Calculated properties

Crystal  Symmetry  System  Method  Remark  Result  experimental value
Pd₂FeCrP₂  P-62m  -  PBE  -  E_form -0.27 eV/atom  -
InAgOS  P3m1  -  LDA  -  DOS within ~0.2 eV of EF 0.418 states/eV per atom  -
ScSbSeSTe  -  two-dimensional (2D) nanosheet  GLLB-SC  -  directionally averaged hole effective mass (harmonic mean) 0.559 mₑ  -
body-centered cubic nickel  -  -  PBE  -  atomic volume 11.0 Å^3/atom  Ni (Fm-3m): volume 10.94 Å³/atom (diffraction)
HfSiC₂  P6₃mc  -  PBEsol  -  lowest optical phonon frequency at Γ (imaginary shown as negative) 45.75 cm⁻¹  -
Ni₃Co₃Fe₂  P4mm  -  PBEsol  -  DOS within ~0.2 eV of EF 0.792 states/eV per atom; spin polarisation of the electronic states near the Fermi level -55.79 %; highest spin magnetic moment among all atomic sites 2.668 μB  -
ordered Ga₀.₅In₁.₅O₃  R-3  -  r2SCAN  -  K0 146 GPa  -
strontium titanate (SrTiO₃)  R3m  -  HSEsol  -  calculated lowest direct band-gap energy E_dir 4.070 eV  SrTiO3 (perovskite, Pm-3m): smallest direct gap 3.75 eV (ellipsometry)
PtHfS₂Se₂  P3m1  +2% strain along [1-100], no Poisson relaxation  r²SCAN+D3(BJ)  -  calculated lowest direct band-gap energy E_dir 1.457 eV  -
GeSiN2O  Cm  -2.4% biaxial strain in the (001) plane  PET-MAD-S 1.6 (machine-learned potential)  -  E(ε) − E(0) 13.53 meV atom⁻¹; mean in-plane stress (negative in compression) -7.187 GPa  -
AlRuLa₂O₆  I4/m  (001) in-plane biaxial strain of +1.5%, no out-of-plane cell relaxation  PBEsol  -  magnetic moment per atom 0.10 μB per atom  -
α-BeCl2  Ibam  -  rev-vdW-DF2  -  atomic volume 21.9 Å^3/atom  volume 22.58 Å³/atom (diffraction)
AlBNSb  P-6m2  -  LDA  -  atomic volume 19.0 Å^3/atom  -
hcp technetium  P6₃/mmc  under an applied pressure of 5 GPa  PBEsol  -  calculated VBM–CBM gap 0.00 eV  Tc (hcp, P63/mmc) at ambient pressure: band gap 0 eV (a metal, no gap)
bct tin  I4/mmm  -2.4% [100] uniaxial strain  WC+SOC  -  DOS within ~0.2 eV of EF 0.553 states/eV per atom; ⟨vF⟩ 14.61 10⁵ m/s  -
Cd₆SeTe₅  P-3m1  -  PBEsol  -  E_form -0.28 eV/atom  -
AgPdCrF6  P-31c  -  PBE+U  -  highest spin magnetic moment among all atomic sites 2.880 μB  -
B2 AuTi  -  -  WC  -  calculated VBM–CBM gap 0.00 eV  -
WZ gallium arsenide  -  ε_biax = +2.4% in the (0001) plane  PBE  without LO-TO splitting  highest phonon wavenumber at q = 0 (without LO–TO splitting) 232 cm⁻¹  GaAs (P63mc): highest zone-centre phonon 267 cm⁻¹ (nanostructure, Raman scattering at room temperature)
Al₂LuYO₆  P-3m1  (0001) in-plane biaxial strain of +2%, no out-of-plane cell relaxation  PBE  -  calculated VBM–CBM gap 3.42 eV  -
Os4GeSi3  R3  -  optB86b-vdW  doubtful: it includes the strain energy of another functional's geometry  E_form -0.18 eV/atom  -
MoSiC2  P3m1  -0.75% biaxial strain in the (0001) plane  r2SCAN  -  out-of-plane strain normal to (0001) 0.469 %  -
MnFe3  Pm-3m  -  PBEsol  doubtful  magnetic moment per atom 0.29 μB per atom  -
CoIrRuTa  Pmmm  -  LDA  -  atomic volume 13.3 Å^3/atom  -
orthorhombic nickel germanide  Pnma  ε_biax = -0.75% in the (001) plane  PET-OMAD-S (machine-learned potential)  -  E(ε) − E(0) 0.903 meV atom⁻¹; mean in-plane stress (negative in compression) -1.467 GPa  -
Ga₅Cr₃Ta₃  P6₃/mmc  -  PBE  -  E_form 0.05 eV/atom  -
wolframite-type zinc tungstate  -  ε_biax = -2% in the (100) plane  PBE  -  atomic volume 11.2 Å^3/atom  unstrained ZnWO4 (P2/c): volume 11.07 Å³/atom (293 K, diffraction)
Sn₂HfO₆  P-3m1  -  LDA  -  average electron effective mass 0.26 mₑ  -
Sn₆SSe₃Te₂  P3m1  -  MACE-MPA-0 (machine-learned potential)  without LO-TO splitting  highest phonon wavenumber at q = 0 (without LO–TO splitting) 196 cm⁻¹  -
Al₂AgNi  R-3m  -  MACE-MPA-0 (machine-learned potential)  -  lowest optical phonon frequency at Γ (imaginary shown as negative) 59.59 cm⁻¹  -
SnAuHo  F-43m  ε_biax = +1% in the (001) plane  PBEsol  -  density ρ 10.64 g cm⁻³; average nearest-neighbor distance ⟨dNN⟩ 2.899 Å; minimum distance from Sn to its nearest neighbors 2.899 Å; longest center-to-vertex distance in the Sn coordination polyhedron 2.899 Å; out-of-plane strain normal to (001) -0.901 %  -
ordered CdS₀.₅Se₀.₅  Pm  -  PBE  -  directionally averaged hole effective mass (harmonic mean) 0.271 mₑ  -